Computed values

rhombohedral GeSb6S10 in R-3m, rhombohedral, +1.5% biaxial strain in the (0001) plane
functional: rev-vdW-DF2
V/N: 24.1 Å³/atom

triclinic C51H33Cl3O4S4 in P1, triclinic
functional: PET-OMat-S+D3(BJ) (machine-learned potential)
V/N: 10.8 Å³/atom
experiment: volume 11.00 Å³/atom (150 K, diffraction)

cubic VCd3 in Pm-3m, cubic, -1% uniaxial strain along [110]
functional: r²SCAN
remark: not the ground state
V/N: 19.7 Å³/atom

SrPbOSe2 in Pnma
functional: MACE-MPA-0 (machine-learned potential)
V/N: 25.6 Å³/atom

Mg6Si2NF in Fm-3m
functional: PBEsol
V/N: 15.5 Å³/atom

trigonal WTiSi2C4 in P3m1, trigonal, P3m1 order with 10% unlike pairs
functional: PBEsol
V/N: 11.5 Å³/atom

RuIn3 in P42/mnm
functional: HSE06
V/N: 22.3 Å³/atom

rhombohedral TlIF6 in R-3m, rhombohedral
functional: PET-MAD-S 1.6 (machine-learned potential)
V/N: 18.2 Å³/atom

Ge2H6O2Te in Cmcm
functional: r²SCAN+D3(BJ)-ATM
V/N: 14.2 Å³/atom

orthorhombic Al2Se3 in Imm2, orthorhombic
functional: MACE-MPA-0 (machine-learned potential)
V/N: 25.7 Å³/atom
experiment: Al2Se3 (Cc): volume 24.63 Å³/atom (diffraction)

rhombohedral Ga7P2As3Sb2 in R3m, rhombohedral
functional: PET-MAD-S 1.6+D3(BJ) (machine-learned potential)
V/N: 23.3 Å³/atom

hexagonal Ca2AgAuAs2 in P-6m2, hexagonal
functional: r²SCAN
V/N: 22.4 Å³/atom

rhombohedral ordered BaGa0.5Al0.5 in R3m, rhombohedral
functional: PET-OMat-S (machine-learned potential)
V/N: 41.0 Å³/atom

TiGaPt10P2 in I4/mmm
functional: r²SCAN
V/N: 15.2 Å³/atom

γ-Fe, -1% uniaxial strain along [110]
functional: MEAM (force field)
V/N: 11.7 Å³/atom
experiment: unstrained Fe (Fm-3m): volume 11.89 Å³/atom (diffraction)

cubic NbCo4Al in F-43m, cubic
functional: PET-OMat-S (machine-learned potential)
V/N: 12.2 Å³/atom